Computed values

Calculations on a neutral Rh-site vacancy (V_Rh) in Nb3Rh [Fm-3m, No. 225] (32-atom cell, Nb-rich) with r2SCAN+SOC (remark: doubtful: it includes the strain energy of another functional's geometry) yield a defect formation energy of 2.74 eV.
With HSE06, we obtain for ScSnTe [P4/nmm, No. 129] an electronic DOS in a window of about ±0.2 eV centered on the Fermi energy of 0.350 states/eV per atom.
With r²SCAN, we obtain for Ru3IrCu2Al6 [P4mm, No. 99] a length of lattice vector a of 2.997 Å and a length of lattice vector c of 17.62 Å.
Calculations on Bi substituting for Si (site 1 of 4) in WMoSi4C6 [P3m1] (1 in 16) with BEEF-vdW (remark: doubtful: it includes the strain energy of another functional's geometry) yield an energy of substitution of 4.76 eV.
With PET-OMat-S (machine-learned potential), we obtain for the (100) surface of LaCoAs2 [P4/nmm] (11.7 Å film) a surface energy per unit area of 0.79 J/m^2.
With r2SCAN+rVV10, we obtain for Ga3Al2N2P3 [Cm, No. 8] a calculated widest gap in the density of states around E_F of 0.454 eV and a calculated HOMO-LUMO energy gap ΔE_HL of 0.454 eV.
Calculations on a (100) slab of Ti3MoIr2 [Cmmm, No. 65] (4.4 Å film) with r²SCAN yield a surface energy per unit area of 2.46 J/m^2.
Calculations on neutral Pt on the Zr site (Pt_Zr) (14-fold site) in Zr4PtCu [P4/mmm, No. 123] (24-atom cell) with MS0 yield an electronic DOS in a window of about ±0.4 eV centered on the Fermi energy of 0.779 states/eV per atom.
With PBEsol, we obtain for a (001) slab of scheelite-type ScVO4 [I4_1/a, No. 88] (13.2 Å film) a calculated minimum vertical band gap of 2.379 eV. Measurements on bulk ScVO4 (I41/amd) find an optical gap of 3.49 eV (77 K, lowest band of the luminescence excitation spectrum).
With PBEsol, we obtain for Be substituting for Pt in orthorhombic PtSi [Pnma] (1 in 16) (remark: doubtful) an energy of substitution of 2.04 eV.
With vdW-DF-C09, we obtain for the (100) surface of Ti2Pt2In [P4/mbm] (3.7 Å film) (remark: doubtful) a workfunction of 4.11 eV.
With WC, we obtain for S substituting for N in V3PdN [R-3m] (1 in 7) an electronic DOS in a window of about ±0.4 eV centered on the Fermi energy of 1.027 states/eV per atom.
Calculations on a (110) slab of Ir8Cu [I4/mmm, No. 139] (11.4 Å film) with HSE06 yield an electronic DOS in a window of about ±0.2 eV centered on the Fermi energy of 0.902 states/eV per atom.
Calculations on Mn5Si [P-62m] with PBEsol (remark: without LO-TO splitting) yield an ω_max(Γ) of 416 cm^-1.
With HSE06, we obtain for a neutral Ga-site vacancy (V_Ga) in LiCd2GaS4 [I-42m, No. 121] (32-atom cell) a calculated widest gap in the density of states around E_F of 1.742 eV, a calculated HOMO-LUMO energy gap ΔE_HL of 0.923 eV, a total spin magnetic moment of the cell of 3 μ_B and a maximum local spin moment of 0.410 μ_B.
With r²SCAN, we obtain for a (100) slab of TiNb7 [I4/mmm, No. 139] (9.2 Å film) a mean NN distance of 2.732 Å, a film thickness measured between the outermost atomic centers of 6.837 Å and a minimum nearest-neighbour distance of 2.700 Å.
With BEEF-vdW, we obtain for neutral Nb on the Ni site (Nb_Ni) in Nb3Ni [Pm-3n, No. 223] (32-atom cell, Ni-rich) (remark: doubtful: it includes the strain energy of another functional's geometry) a defect formation energy of 0.93 eV.
With HSE06, we obtain for a neutral N vacancy (site 4 of 5) in Ta2NbV2N5 [P3m1] (40-atom cell) (remark: doubtful) a total spin magnetic moment of the cell of 1.241 μ_B and a maximum local spin moment of 1.509 μ_B.
Calculations on Cr substituting for Si in Si [Ia-3] (1 in 64) with r²SCAN (remark: doubtful: the moment doesn't fit the electron count, so bands are partly filled on this k-mesh) yield a total spin magnetic moment of the cell of 2.5 μ_B and a maximum local spin moment of 2.837 μ_B.
Calculations on ScZrNi2 [Fm-3m, No. 225] with GAM yield a volume per atom of 16.7 A^3/atom.
Calculations on a neutral P-site vacancy (V_P) in K4AgAuP2 [C2/m, No. 12] (32-atom cell, from the pure elements) with r²SCAN yield a defect formation energy of 3.17 eV.
Calculations on Sc4CNO2 [I4/mmm] with GAM yield an electronic DOS in a window of about ±0.4 eV centered on the Fermi energy of 0.217 states/eV per atom.
With MS1, we obtain for a thin (001)-oriented layer of Ni5SnAs2 (about 11 Å thick (on the ordered crystal's own axes), with Sb for the outermost As) an electronic DOS in a window of about ±0.2 eV centered on the Fermi energy of 0.626 states/eV per atom.
Calculations on a (110) slab of Li2CaBr4 [C2/m, No. 12] (8.1 Å film) with r2SCAN+D3(BJ) yield an E_vac − E_CBM of 2.16 eV.